Simulation summary

r²SCAN+D3(BJ)+SOC predicts that AgW₅ (space group Cmmm) (-1% biaxial strain in the (001) plane) has a volume per atom of 16 Å3/atom.
Measurements on unstrained NiGe (Pnma) find a volume of 13.40 Å³/atom (diffraction). r²SCAN gives orthorhombic NiGe (space group Pnma) (-3% uniaxial strain along [010]) a volume per atom of 13 Å3/atom.
r²SCAN predicts that TlAuI2 (space group C2/m) has a volume per atom of 42 Å3/atom.
PET-OMAD-S (machine-learned potential) predicts that Ca2Pd2Ag (space group Immm) has a volume per atom of 21 Å3/atom.
r²SCAN+rVV10 predicts that GaRuLa₂Sb (space group P4/mmm) has a volume per atom of 28 Å3/atom.
SG4 gives Zn₄LaBa (space group P6/mmm) a volume per atom of 24 Å3/atom.
Experiment gives RbI (Fm-3m) a volume of 49.21 Å³/atom (diffraction). HSE gives RbI (space group P63/mmc) a volume per atom of 52 Å3/atom.
HSE predicts that Ta2NbIr (space group Ama2) has a volume per atom of 17 Å3/atom.
HISS gives NbAlO₄ (space group Pnc2) a volume per atom of 10 Å3/atom.
DFT-LDA predicts that Ga₅CuZr (space group P4/mmm) has a volume per atom of 16 Å3/atom.
rSCAN predicts that InPd₄Sr (space group F-43m) has a volume per atom of 19 Å3/atom.
PET-OMAD-S (machine-learned potential) predicts that Ga₂RbCsS₄ (space group C2) has a volume per atom of 29 Å3/atom.
HSE gives Nb₄Ti₂C₃ (space group P-3m1) a volume per atom of 14 Å3/atom.
GGA-PBEsol gives Ba2ZnTeO6 (space group Fm-3m) a volume per atom of 13 Å3/atom.
rMS-RPBEl predicts that antiperovskite InCo₃N (remark: doubtful) has a volume per atom of 11 Å3/atom.
GGA-PBEsol predicts that ScS₂ (space group C2/m) has a volume per atom of 19 Å3/atom.